Simulation summary

When Al4 Fe5 Mn1 (Pmmm, no. 47) is calculated with DFT (r2SCAN), the mean atomic volume is 12.8 A^3/atom.
When pyrochlore lanthanum hafnate (Fd-3m, no. 227) is calculated with hybrid DFT (HSE06), the calculated E_g (direct) is 5.96 eV, the calculated band gap with SOC is 5.87 eV, the ρ_calc is 7.95 g/cc and the formation energy ΔE_cp relative to the most competing phases is -66 meV per atom. In experiments on it, the density is 7.84 g/cm³ (pyrochlore). In experiments on La2Hf2O7 (Fd-3m), the band gap is 5.6 eV (film, photoconductivity).
We ran DFT (r2SCAN) on Au1 Ta4 Te1 W2 (Cmcm, no. 63) and found that its shear modulus G is 51 GPa and its elastic modulus is 139 GPa.
When Li4Mg2SiSe2 (P-3m1) is calculated with DFT (r2SCAN), the net magnetization is 0.00 μB per atom.
When As6 Ir7 Sc4 (Im-3m, no. 229) is calculated with DFT (r2SCAN), the K_0 is 187 GPa.
We ran r²SCAN+rVV10 on Nb3 O10 Rb2 Sr2 (I4/mmm, no. 139) and found that its net magnetization is 0.00 μB per atom.
We ran r²SCAN+rVV10 on F2 Mo1 O4 Sn1 (P-1, no. 2) and found that its enthalpy of formation is -2.14 eV atom⁻¹.
We ran DFT (r2SCAN) on a (10-10)-oriented surface of RbAu (rubidium auride) (P63/mmc, no. 194) and found that its ionisation potential from a semi-local functional is 5.12 eV and its electron affinity (semilocal DFT) is 2.06 eV.
We ran DFT (r2SCAN) on HgTiO3 (P21/c) and found that its enthalpy of formation is -2.09 eV atom⁻¹.
We ran DFT (r2SCAN) on a (001)-oriented Pt1 Ru1 Sb1 Te3 surface (P21, no. 4) (slab: large) and found that its r2SCAN-calculated adsorption energy E_ads for OH is 0.59 eV, its r2SCAN-calculated adsorption energy E_ads for OOH is 3.68 eV and its r2SCAN adsorption energy difference (OH minus OOH) is -3.09 eV.
When Si2TeSe3 (P42nm) is calculated with r²SCAN+rVV10, the net magnetization is 0.00 μB per atom.
When Ba4 Bi4 Ti1 (P42/nmc, no. 137) is calculated with r²SCAN+rVV10, the enthalpy of formation is -0.99 eV atom⁻¹.
We ran r²SCAN+rVV10 on H_i in Bi1 Pb3 Te4 (Pm-3m, no. 221) (remark: sensitive to the k-mesh) and found that its single-atom hydrogen binding energy in the host is -0.82 eV.
We ran DFT (r2SCAN) on Ba7 O32 Ru8 (P1, no. 1) and found that its enthalpy of formation is -1.68 eV atom⁻¹.
We ran the study of a defect (r²SCAN, against HSE06's band edges) on H_i in Al4 B2 Be1 O10 (P21/c, no. 14) and found that its defect formation energy at mid-gap under the most favorable growth conditions is 1.55 eV and its formation energy of H_i⁺ at the VBM relative to H2 gas is -2.66 eV.
When As6 Gd1 S35 Sb17 Te1 (P1, no. 1) is calculated with r²SCAN+rVV10, the shear modulus G is 16 GPa and the elastic modulus is 40 GPa.
We ran DFT (r2SCAN) on Bi3 O2 Ti4 (P4/mmm, no. 123) (spin-restricted) and found that its enthalpy of formation is -1.25 eV atom⁻¹.
We ran DFT (r2SCAN) on a (001)-oriented Al1 Re4 Ta3 surface (I4/mmm, no. 139) and found that its surface formation energy is 3.32 J/m².
When Bi3 S6 Sb1 (P21/m, no. 11) is calculated with r²SCAN+rVV10, the mean atomic volume is 25.4 A^3/atom.
We ran DFT (r2SCAN) on Cu2 La4 O1 (I4/mmm, no. 139) and found that its shear modulus G is 22 GPa and its elastic modulus is 60 GPa.
When a (10-12)-oriented Sn3 Th2 Y3 surface (P63/mcm, no. 193) is calculated with DFT (r2SCAN), the work function is 3.55 eV.
We ran DFT (r2SCAN) on Mo31Rh5Al4 (P4/mmm) (element: Rh) and found that its E_surf for the lowest-energy termination of the most easily formed face is 2.55 J/m², its WF of the most easily formed facet in its most stable termination is 3.66 eV and its rhodium share of the lowest-energy facet viewed down the surface normal is 52 %.
When Al2 As4 Cd1 Ge1 (I-4, no. 82) is calculated with r²SCAN+rVV10, the calculated band gap is 0.73 eV.
When a (110)-oriented surface of LiGaSe2 (lithium gallium selenide) (Pna21, no. 33) is calculated with DFT (r2SCAN), the surface formation energy is 0.46 J/m².
We ran r²SCAN+U on Au1 Cu16 La15 O48 (Cm, no. 8) and found that its shear modulus G is 74 GPa and its elastic modulus is 192 GPa.
We ran r²SCAN+rVV10 on K4SiSe2S2 (P21212) and found that its mean atomic volume is 30.0 A^3/atom.
We ran PBE0 on YOF (yttrium oxyfluoride) (Pnma, no. 62) and found that its enthalpy of formation is -4.01 eV atom⁻¹. Experimentally, YOF (R-3m) has a formation enthalpy of -1235 kJ/mol, or -4.266 eV/atom (powder, 298 K, oxide melt drop solution calorimetry).
When a (331)-oriented Be3 Po4 Zn1 surface (P-43m, no. 215) is calculated with DFT (r2SCAN), the surface formation energy is 0.41 J/m².
When LiCaCd(BF4)F4 (I-4m2) is calculated with r²SCAN+U, scaled to measurement, the E_em(Mn²⁺) from r²SCAN+U is 2.12 eV.
We ran DFT (r2SCAN) on neutral V_S in Ba1 Pd1 S1 (Cmcm, no. 63) and found that its vacancy-induced change in total magnetic moment is 0.00 μ_B.
When Cs2 Cu3 In1 Te4 (Ibam, no. 72) is calculated with hybrid DFT (HSE06), the calculated band gap is 1.52 eV.
We ran r²SCAN+rVV10 on ZnTiN2 (zinc titanium nitride) (Pmc21, no. 26) and found that its enthalpy of formation is -1.06 eV atom⁻¹.